Y$_{2}$MnNiO$_{6}$ in #187, 1/1 SL | LDA | maximum spin magnetic moment on a single atom 3.303 Bohr magnetons [experiment: Y2MnNiO6 (P21/c): ordered moment = 3.12 μB (for Mn, 10 K, neutron powder diffraction)]
WMoCo$_{3}$Ni$_{3}$ in #156, 2/2 SL | PBE | atomic volume 11.7 Å^3/atom
ZrPdSi$_{2}$ in #31 | PET-OMAD-S (machine-learned potential) | G$_{Hill}$ 56.72 GPa | E$_{VRH}$ 151.2 GPa | maximum zone-centre vibrational frequency of the computational cell 367.9 cm-1
ZrTi in #187, 1/1 SL | PBEsol | density of states within about 0.4 eV of the Fermi energy 1.223 states/eV per atom
HfZrTi2Si2Ge2 in Pm, 1 + 1 superlattice | PBE | density of states within about 0.4 eV of the Fermi energy 0.392 states/eV per atom
Mo$_{2}$Ni$_{2}$Cu$_{2}$AlIr in #47, 1/1 SL | r²SCAN (remark: doubtful: it includes the strain energy of another functional's geometry) | ΔH$_{f}$ 0.05 eV atom⁻¹
Ge$_{4}$SSe$_{3}$ in #6 | rev-vdW-DF2 | atomic volume 22.8 Å^3/atom
CdCl$_{2}$, isolated sheet, bilayer, parallel stacking, Cl over Cd | r2SCAN+rVV10 | electron affinity χ 3.98 eV
Sc$_{2}$NbVSi$_{4}$ in #6, 1/1 SL | PET-OMAD-S (machine-learned potential) | bulk modulus B 134 GPa
Ru$_{2}$GeSi in #4 | PBEsol (remark: doubtful: it includes the strain energy of another functional's geometry) | ΔH$_{f}$ -0.48 eV atom⁻¹
Al$_2$GaInN$_4$ in Pm, monoclinic, 1/1 SL | MACE-MPA-0 (machine-learned potential) | atomic volume 12.1 Å^3/atom
K$_{4}$BrClI$_{2}$ in #11, 2/2 SL | LDA | ΔH$_{f}$ -1.91 eV atom⁻¹
Ga$_{2}$AlInO$_{6}$ in #8, 1/1 SL | PBEsol | direction-averaged hole mass m$_{h}$ (harmonic mean) 3.040 m_e
CdZnSeTe in #160 | HSE06 | theoretical E$_{gap}$ 1.51 eV
Bi$_{2}$Te$_{2}$S, isolated sheet | rVV10 (remark: doubtful: it includes the strain energy of another functional's geometry) | ΔH$_{f}$ -0.24 eV atom⁻¹
GaS, isolated sheet, bilayer, parallel stacking, S over Ga | PBE+D3(BJ) | ionization potential (IP) 5.93 eV